compound; symmetry; system; method; remark; result; measured
trigonal K2CuIrH6; P-3m1, No. 164; ε_biax = -0.5% in the (0001) plane; HSE06; -; "calculated lowest direct band-gap energy E_dir 3.245 eV; strain energy per atom 0.111 meV/atom; mean in-plane stress σ∥ (positive = tensile) -0.273 GPa"; -
triclinic AgInCl3Br; P1, No. 1; -; GW (G₀W₀@HSE06); -; calculated lowest direct band-gap energy E_dir 5.201 eV; -
HfSnO4; P2/c; -; LAK; -; calculated lowest direct band-gap energy E_dir 4.268 eV; -
rhombohedral LuInTe2; R3m, No. 160; -; r2SCAN; -; "density ρ 6.793 g/cm³; average distance from each atom to its closest neighbor 3.136 Å; a 4.316 Å; lattice parameter c 24.77 Å; average distance from the Te site to its 3 nearest neighbors 3.038 Å"; -
rhombohedral AuCrS2; R-3m, No. 166; -; HSE06; -; highest spin moment of any atom 2.967 Bohr magnetons; -
trigonal Sr3Hf2PbO9; P-3m1, No. 164; -; SevenNet-l3i5 (machine-learned potential); -; cell volume per atom 14.6 Å³/atom; -
orthorhombic Zn5S2Se2Te; Imm2, No. 44; -; PET-MAD-S 1.6 (machine-learned potential); without LO-TO splitting; highest phonon wavenumber at q = 0 (without LO–TO splitting) 307 cm^-1; -
B3 zinc monoxide; -; -; rigid-ion Morse (force field); -; cell volume per atom 11.7 Å³/atom; ZnO (P63mc): volume = 11.90 Å³/atom (293 K, diffraction)
rhombohedral Fe7Ni; R-3m, No. 166; -; r2SCAN; -; minimum optical phonon frequency ω_min at the Γ point (imaginary modes negative) 159.2 cm^-1; -
TlF; P4/nmm; at 2 GPa; LDA; without LO-TO splitting; highest phonon wavenumber at q = 0 (without LO–TO splitting) 249 cm^-1; -
Sr4SnAs; Cmcm; -; HSE06; -; E_f -0.73 eV/atom; -
KMnSe2; I-4m2; -; r2SCAN+SOC; -; net spin moment 1.00 μB per atom; -
tetragonal Cu2ZnPbS4; I-42m, No. 121; -; SevenNet-0 (machine-learned potential); -; E_f -0.36 eV/atom; -
orthorhombic SrCaSn2O6; Imm2, No. 44; -; r2SCAN; -; "minimum optical phonon frequency ω_min at the Γ point (imaginary modes negative) 14.60 cm^-1; orientationally averaged electronic relative permittivity εr,∞ 3.943; n_avg (long-wavelength limit, mean over directions) 1.986"; -
WReTeSe3; Pmn21; -; vdW-DF3-opt1; -; calculated VBM–CBM gap 0.00 eV; -
rhombohedral CoI3; R-3, No. 148; -; r2SCAN+rVV10; -; "a 6.643 Å; lattice parameter c 19.46 Å; density ρ 5.888 g/cm³; average distance from each atom to its closest neighbor 2.591 Å; minimum first-shell coordination distance d_min of I 2.591 Å; maximum first-shell I–neighbour separation r_max 2.595 Å"; -